Computed values

We ran MACE-MPA-0 (machine-learned potential) on Sr3GeTe (P3m1) and found that its elastic stiffness coefficient c44 is 16.23 GPa, its Poisson's ratio (Voigt–Reuss–Hill average) is 0.318, its longitudinal wave speed cL in a polycrystal is 3.234 km/s, its polycrystalline transverse sound velocity is 1.670 km/s and its Debye characteristic temperature from elastic data is 166.5 K. When Sc6CoTe2 (P-62m) (-1% uniaxial strain along [0001]) is calculated with PBEsol, the N(E) within ~0.2 eV of EF is 1.238 states/eV per atom, the E(ε) − E(0) is 0.677 meV/atom and the longitudinal stress in uniaxial tension (+) or compression (−) is -1.015 GPa. Measurements on SrO (NaCl type, Fm-3m) at ambient pressure find a smallest direct gap of 5.79 eV (single crystal, 2 K, direct gap at X point). When rock-salt strontium oxide (Fm3̄m) (at 20 GPa) is calculated with B3LYP, the calculated minimum direct energy gap is 5.150 eV. We ran PET-OMAD-S (machine-learned potential) on Al2 N4 Sc1 Y1 (Pmm2) (-3% uniaxial strain along [100]) and found that its E(ε) − E(0) is 13.33 meV/atom and its longitudinal stress in uniaxial tension (+) or compression (−) is -13.47 GPa. We ran rigid-ion Morse (force field) on cubic strontium stannate (Pm3̄m) (-1% uniaxial strain along [001]) and found that its E(ε) − E(0) is 1.072 meV/atom and its longitudinal stress in uniaxial tension (+) or compression (−) is -2.588 GPa. We ran LDA on Bi₂O₂Se (bismuth oxyselenide) (I4/mmm) (remark: without LO-TO splitting) and found that its highest-frequency Γ mode without LO–TO splitting is 442 cm⁻¹. We ran SCAN on CrAl3O6 (R3) (at 3 GPa) (remark: doubtful: the k-points may have missed a band edge, or a crossing of bands) and found that its average electron effective mass is 3.06 m_e. When Hf5 N6 Nb1 (P3̄m1) is calculated with PBE, the volume is 12 Å^3/atom. We ran r2SCAN+rVV10 on Mo1 Re1 S2 Se2 (P3m1) and found that its N(E) within ~0.2 eV of EF is 0.609 states/eV per atom. When Cu1 Ir1 (R3̄m) is calculated with BLYP (remark: doubtful: it includes the strain energy of another functional's geometry), the energy relative to the P1̄ phase is -296.9 meV/atom. When CeAg2Ge2 (I4/mmm) is measured, a = 4.279 Å (1.5 K, neutron powder diffraction). When CeAg2Ge2 (I4/mmm) is calculated with PBEsol, the calculated density is 8.498 g/cm3, the mean NN distance is 2.656 Å, the unit cell dimension a is 4.239 Å, the unit-cell parameter c is 10.90 Å and the ⟨d⟩ from the Ag site to its 4 NNs is 2.605 Å. We ran LDA+U on K2SrC2O6 (R-3m) (on the lattice of K2CaC2O6) and found that its mh* (harmonic average over directions) is 2.227 m_e.